DFT results

Calculations on V6MoRh (Cmmm) with PET-MAD-S 1.6 (machine-learned potential) yield an atomic volume of 13.6 Å3/atom.

With DFT-HSE06, we obtain for ordered In0.5Al0.5Bi (I-42d) a theoretical band gap of 0.00 eV.

With DFT (LDA), we obtain for IrGa2 (Immm) an atomic volume of 16.5 Å3/atom. When IrGa2 (Cmcm) is measured, the volume is 15.32 Å³/atom (diffraction).

Calculations on Cd2HgZnTe4 (R3m) with DFT-HSE06 (remark: doubtful: it includes the strain energy of another functional's geometry) yield a ΔEf of -0.50 eV per atom.

Calculations on InGaAlP3 (indium gallium aluminum phosphide) (C222_1) with DFT (LDA) (remark: doubtful: it includes the strain energy of another functional's geometry) yield a ΔEf of -0.42 eV per atom.

Calculations on AlGaNP (Pmc2_1) with DFT (LDA) yield a theoretical band gap of 0.17 eV.

Calculations on NaBTiO4 (I-4) with DFT-PBEsol (remark: doubtful) yield a me* of 4.71 m_0.

Calculations on chalcopyrite InAgTe2 (-1.6% equibiaxial strain in (100)) with GW (G0W0@HSE06) yield a theoretical minimum direct band gap of 1.101 eV. Measurements on unstrained InAgTe2 (I-42d) find a smallest direct gap of 1.12 eV (300 K, absorption).

Calculations on YLuH4S4Cl2 (Pm) with DFT-r2SCAN yield an ε∞ (isotropic average) of 3.962 and a polarization-averaged long-wavelength refractive index of 1.991.

With PET-OMAD-S (machine-learned potential), we obtain for Nb2H (C2/m) an atomic volume of 12.5 Å3/atom.

With PBEsol+U, we obtain for Zn2VO4 (zinc vanadium oxide) (C2/m) a theoretical band gap of 1.97 eV.

With DFT-HSE06, we obtain for MgLa2FeSe6 (magnesium lanthanum iron selenide) (R-3) (remark: doubtful) a ΔEf of -1.32 eV per atom.